tetragonal Al₂PAs [P4̄m2, tetragonal], uniaxial [001] strain of +2.4% / optPBE-vdW / cell volume per atom 22 Å3/atom
tetragonal Al₄GaN₂P₃ [I4̄m2, tetragonal], under biaxial strain of +0.8% in the (001) plane / HISS+SOC / cell volume per atom 16 Å3/atom
cubic TaKO₃, uniaxial [110] strain of +1% / PBEsol / cell volume per atom 13 Å3/atom [experiment: unstrained TaKO3 (Pm-3m): volume = 12.69 Å³/atom (298 K, diffraction)]
tetragonal AgCd₂Fe [P4/mmm, tetragonal], under biaxial strain of +1% in the (001) plane / MACE-MPA-0 (machine-learned potential) / cell volume per atom 18 Å3/atom
hexagonal RuAgLiH₆ [P6̄m2, hexagonal] / PET-OMat-S (machine-learned potential) / cell volume per atom 10 Å3/atom
K2GeMoN4 [I-4] / PBEsol / cell volume per atom 16 Å3/atom
orthorhombic PdSi, under biaxial strain of -3% in the (001) plane / PBEsol / cell volume per atom 14 Å3/atom [experiment: unstrained PdSi (Pnma): volume = 14.65 Å³/atom (diffraction)]
LaYMo2N6 [Amm2], -1.5% biaxial strain in the (010) plane / PBEsol / cell volume per atom 14 Å3/atom